First-principles data

[PBEsol] BaCaCdSb2 (Cmc21), neutral Sb_Cd center, calculated in a cell of 30 atoms (remark: doubtful: the moment doesn't fit the electron count, so bands are partly filled on this k-mesh): M_tot per cell = 0.619 μ_B, maximum spin magnetic moment on a single atom = 0.097 μ_B
[HSE06] BaAuSn (P63/mmc), Bi_Sn center, 1-in-8 replacement: D(E) averaged from about 0.4 eV below to about 0.4 eV above E_F = 0.678 states/eV per atom
[r²SCAN+D3(BJ)-ATM] calcium metagermanate perovskite (Pnma): computed max. energy gap near E_F = 2.956 eV, computed energy separation between the highest filled and lowest empty states = 2.956 eV
[PBEsol] CaAs2 (Pnma), (001) surface, 15.5 Å film: surface formation energy = 0.7 J/m²
[PBEsol+D3(BJ)] RbK2P (Fm-3m), As_P center, 1-in-8 replacement: energy of substitution = -0.4 eV
[r²SCAN] UPO4Cl (Cmcm), (001) facet, 3.5 Å thin film: surface formation energy = 0.7 J/m²
[r²SCAN] Ga2Al3BAs6 (Pm), Pb_Ga center (site 2 of 2), 1-in-4 replacement: a-axis length = 6.860 Å, lattice parameter b = 3.963 Å, unit-cell edge length c = 9.720 Å, mean distance between the dopant and its 4 nearest neighbours = 2.691 Å, relative change in mean atomic volume = 3.677 %
[r²SCAN] CaTl2PbBr6 (R3): cell volume per atom = 37 A^3/atom
[r²SCAN+rVV10] FeCoNi4 (Pmm2), (110) facet, 4.0 Å thin film (remark: doubtful): spin polarization ratio near the Fermi energy = -71.82 %
[HSE06] GaAl4B3P8 (Cm): computed max. energy gap near E_F = 1.494 eV, computed energy separation between the highest filled and lowest empty states = 1.494 eV
[HSE06] MgHgPbSiP4 (I-4) (remark: doubtful): effective mass of electrons = 0.13 m₀
[HSE06] Rb2LiCrI6 (P-3m1): a-axis length = 8.110 Å, unit-cell edge length c = 7.083 Å, D_calc = 4.080 g/cm³, avg. NN distance r_NN = 2.994 Å, minimum nearest-neighbour distance = 2.754 Å
[MS-PBEl] TaRh7 (Fm-3m), neutral Ta_Rh center (next to 12 Rh), calculated in a cell of 32 atoms: D(E) averaged from about 0.4 eV below to about 0.4 eV above E_F = 0.940 states/eV per atom
[r²SCAN] PtNi5Sn2 (I4/mmm): a-axis length = 5.365 Å, unit-cell edge length c = 7.385 Å
[ωB97X] Ba2Pd2SeS3 (Pm) (remark: doubtful: it includes the strain energy of another functional's geometry): mixing energy relative to BaPdS2 and BaPdSe2 in the Cmcm structure = 6.499 meV per atom
[HSE12] TaPdTe5 (Cmcm), sheet, 2 layers: D(E) averaged from about 0.2 eV below to about 0.2 eV above E_F = 0.217 states/eV per atom
[PBEsol] Mn2Au3Al (P4mm) (remark: without LO-TO splitting): top zone-centre optical mode = 263 1/cm
[r²SCAN] Pb4MgSe4S (I4): effective mass of electrons = 0.23 m₀
[SOGGA] Ag3PTe4 (Pmn21), (100) facet, 13.0 Å thin film (remark: doubtful: it includes the strain energy of another functional's geometry): surface formation energy = 0.3 J/m²
[vdW-DF2] NbCo2Cu (Fm-3m): D(E) averaged from about 0.2 eV below to about 0.2 eV above E_F = 0.397 states/eV per atom, mean carrier speed at the Fermi energy = 3.426 10⁵ m/s
[r²SCAN] SrPd2P4 (I4/mmm), (100) facet, 10.3 Å thin film: surface formation energy = 0.6 J/m²
[PBEsol] InGa6AlN8 (F-43m), neutral N_i center, calculated in a cell of 32 atoms (remark: doubtful: the moment doesn't fit the electron count, so bands are partly filled on this k-mesh): M_tot per cell = 1.101 μ_B, maximum spin magnetic moment on a single atom = 0.376 μ_B
[r²SCAN] Mg2Pt5Sb (Pbam): a-axis length = 5.652 Å, lattice parameter b = 11.13 Å, unit-cell edge length c = 4.050 Å
[PBEsol] SrCo2N2 (I4/mcm), (100) facet, 6.0 Å thin film: computed band gap E_g = 0.0 eV
[TASK] Ca2BN2Cl (Pnma): computed band gap E_g = 5.3 eV [experiment: band gap = 3.99 eV (powder, diffuse reflectance)]
[LDA] In2SnTeO8 (Cmmm), (010) surface, 10.5 Å film (remark: doubtful: it includes the strain energy of another functional's geometry): surface formation energy = 0.7 J/m²
[PBEsol+DMFT] Rh8AlGa7 (R3): long-time d-shell moment in the paramagnet (maximum over sites) = 0.053 μ_B, largest instantaneous d-electron local moment = 1.179 μ_B, effective mass enhancement = 1.108
[OFR2] Mg3Ga (P-6m2): computed band gap E_g = 0.0 eV
[r²SCAN] Ba2TiRuO6 (P4/mmm): D(E) averaged from about 0.4 eV below to about 0.4 eV above E_F = 0.357 states/eV per atom
[LDA] Pt3S2Se2Te2 (Cm): D(E) averaged from about 0.2 eV below to about 0.2 eV above E_F = 0.304 states/eV per atom
[N12] 4Hb-tantalum disulfide, Pt_Ta center (site 1 of 2), 1-in-12 replacement (remark: doubtful: it includes the strain energy of another functional's geometry): energy of substitution = 3.1 eV
[PBEsol] Hf2TiNi (P4/mmm), (110) facet, 11.0 Å thin film: work function = 3.9 eV